Calculated properties

## ZrMo2S8 (C2/m)
r2SCAN+D3(BJ) results
average distance from the S site to the atoms in its nearest-neighbour shell: 2.219 Å

## intermetallic TaMoZn₄ (#216)
r2SCAN results
electron-phonon coupling parameter: 0.318
mean free path l_e of conduction electrons at 300 K: 6.229 nm

## intermetallic TiTaPdAl₃ (#38)
PBEsol results
longitudinal acoustic velocity (polycrystalline average): 5.628 km s⁻¹
aggregate shear-wave velocity V_S: 2.961 km s⁻¹
elastic Debye temperature θ_D: 395.9 K

## magnesium indium gallium oxide (Mg₂In₃GaO₈) (#166), -3.6% biaxial (112̄0) strain at constant perpendicular cell length
HSEsol+SOC results
computed energy band gap: 3.95 eV

## Ba₂OS (#166)
PBEsol+D3(BJ) results
computed energy band gap: 1.87 eV

## MgS (magnesium sulfide) (#216)
MACE-MPA-0 (machine-learned potential) results
V/N: 23.2 Å³/atom
experiment: MgS (Fm-3m): volume 17.61 Å³/atom (diffraction)

## SrNi (P63/mmc)
SevenNet-0 (machine-learned potential) results
remark: without LO-TO splitting
highest phonon wavenumber at q = 0 (without LO–TO splitting): 133 cm-1

## Sc₆Sn₂SiTe₃ (#12), under 1 GPa
r2SCAN results
unit-cell parameter a: 7.090 Å
cell length b: 12.27 Å
unit-cell parameter c: 7.178 Å
density: 5.172 g/cm3
mean nearest-neighbour distance: 2.815 Å
minimum distance from Sn to its nearest neighbors: 2.869 Å

## SrCaLa₂Pd₄As₄ (#12)
r2SCAN+SOC results
remark: doubtful: it includes the strain energy of another functional's geometry
energy of mixing ΔE_mix (reference states: SrLaPd₂As₂ and CaLaPd₂As₂, both in space group P3̄m1): 5.050 meV atom⁻¹

## AgBiW2O8 (P-1)
rVV10 results
computed energy band gap: 1.56 eV

## lutetium iron zinc oxide (Lu₂FeZnO₆) (#148)
mBEEF results
remark: doubtful: it includes the strain energy of another functional's geometry
ΔH_f: -2.56 eV atom⁻¹

## Au3Al (P63/mmc)
SevenNet-0 (machine-learned potential) results
ΔH_f: -0.24 eV atom⁻¹